Calculated properties

When Zn$_{4}$AsNI$_{2}$ [I-4] is calculated with r²SCAN, the Zn 3d orbital occupancy per atom is 10, the zinc 3d band centre (filled states only, valence band top at zero) is -6.27 eV, the As 4s orbital occupancy per atom is 1.8, the arsenic 4s band centre (filled states only, valence band top at zero) is -10.25 eV, the As 4p orbital occupancy per atom is 4.6 and the arsenic 4p band centre (filled states only, valence band top at zero) is -1.76 eV.

We ran r²SCAN+rVV10 on Ca2Bi10O17 [P1] and found that its average Bader volume of Ca is 12.0 Å³, its average Bader volume of Bi is 21.3 Å³ and its average Bader volume of O is 14.5 Å³.

When GaScBa2Se5 [Cmc2_1, #36] is calculated with r²SCAN+rVV10, the V/N is 28 Å3/atom.

We ran r²SCAN on Sc$_{2}$WRh$_{9}$ intermetallic [P4/mmm] and found that its average Bader charge of Sc is 1.60 e, its average Bader charge of W is 1.16 e and its average Bader charge of Rh is -0.48 e.

When VCsSeS$_{2}$ [P-1] is calculated with r²SCAN+rVV10, the V/N is 28 Å3/atom.

When BaMgPd$_{2}$ intermetallic [Pmmn] is calculated with r²SCAN, the formation energy per atom is -0.6 eV/atom.

We ran r²SCAN on V$_{6}$PtAl$_{5}$ intermetallic [Immm] and found that its magnetization M is 0.0 μB per atom.

Experimentally, LaPO4 (P21/c) has an optical gap of 8.0 eV (host exciton creation energy near 10 K). When LaPO$_{4}$ [Pnma] is calculated with HSE, the calculated band gap E$_{g}$ is 6.7 eV.

Experimentally, CrK2O4 (Pnma) has a density of 2.732 g/cm³ (orthorhombic, 291 K). We ran r²SCAN on tarapacaite (CrK$_{2}$O$_{4}$) (remark: elastically unstable) and found that its ρ$_{calc}$ is 2.79 g cm⁻³.

When Sr$_{2}$MnTaO$_{6}$ (strontium manganese tantalum oxide) [C2/m] is calculated with r²SCAN+U, the electric field gradient V$_{zz}$ at Sr is -2.50 ×10²¹ V/m², the electric field gradient asymmetry η at the strontium nucleus is 0.94, the Sr quadrupolar coupling constant C$_{Q}$ (absolute value) is 18.5 MHz, the highest-frequency Sr NQR line is 2.85 MHz, the electric field gradient V$_{zz}$ at Mn is -3.82 ×10²¹ V/m² and the electric field gradient asymmetry η at the manganese nucleus is 0.16.

We ran r²SCAN on Sc$_{2}$Au$_{2}$Bi intermetallic [P4/mbm] and found that its V/N is 21 Å3/atom.

When YNi$_{2}$Sn$_{2}$ intermetallic [I4/mmm] is calculated with r²SCAN, the resistivity × MFP, worst axis is 13.1 ×10⁻¹⁶ Ω m².

We ran r²SCAN+rVV10 on BaCaRhGa [R3m] and found that its shear modulus is 7.1 GPa, its E is 19.5 GPa, its transverse contraction ratio is 0.38, its ρ$_{calc}$ is 4.54 g cm⁻³, its bulk modulus B is 23.8 GPa and its universal anisotropy is 2.7.

We ran r²SCAN on Sr2Au4GaSi3 [P-4m2] and found that its average Bader charge of Sr is 1.42 e, its average Bader charge of Au is -1.06 e, its average Bader charge of Ga is 0.41 e and its average Bader charge of Si is 0.33 e.

When Ag$_{2}$ZrF$_{6}$ (silver zirconium fluoride) [P2$_{1}$/c] is calculated with r²SCAN, the compression modulus is 18 GPa.

We ran r²SCAN+rVV10 on SrSnOSe [Pnma] and found that its energy above the hull (EAH) is 116 meV atom⁻¹, its crystal binding energy relative to isolated atoms is 4.57 eV/atom, its ρ$_{calc}$ is 5.21 g cm⁻³ and its formation enthalpy with spin-orbit coupling is -1.825 eV/atom.